Computed values

Compound, Space group, System, Functional, Result, experimental value
AgGaO4Zn2, I-42m, -, HISS, calculated minimum direct band gap 2.832 eV, -
ordered MgS0.4Te0.6, I-4m2, -, HSE06, calculated minimum direct band gap 3.123 eV, -
OPo2Rb6, P-3m1, -, MS-B86bl, calculated minimum direct band gap 1.368 eV, -
ordered Hf0.5Zr0.5S0.75Se1.25, P3m1, "+3% equibiaxial strain in (0001), other strain components zero", HISS, calculated minimum direct band gap 2.332 eV, -
antiperovskite OSnSr3, -, uniaxially strained by -1.6% along [001], HSE12, calculated minimum direct band gap 0.230 eV; strain energy 2.921 meV atom⁻¹; uniaxial stress σ (positive in tension) -2.199 GPa, -
BaFGeSc, P4/nmm, under biaxial strain of -1% in the (110) plane, HSE06, calculated minimum direct band gap 1.430 eV, -
LiLa2AuO2Se2, P-4m2, -, HSE06, calculated minimum direct band gap 2.164 eV, -
Hf3O8Pb, P-43m, -, HSE06, calculated minimum direct band gap 3.867 eV, -
Al2GaN3, Cmc21, lattice parameters set to InAl2N3 values, LDA, calculated minimum direct band gap 2.871 eV, "Al2GaN3 (alloy, P63mc): band gap 4.87 eV (film, optical transmittance and reflectance)"
CuLa2LiO2S2, P-4m2, -, evGW0@r2SCAN, calculated minimum direct band gap 3.528 eV, -
ordered HfS1.5Se0.5, Pm, -, HSE06, calculated minimum direct band gap 1.766 eV, -
CsTaO3, Pm-3m, -, r2SCAN50, calculated minimum direct band gap 6.052 eV, -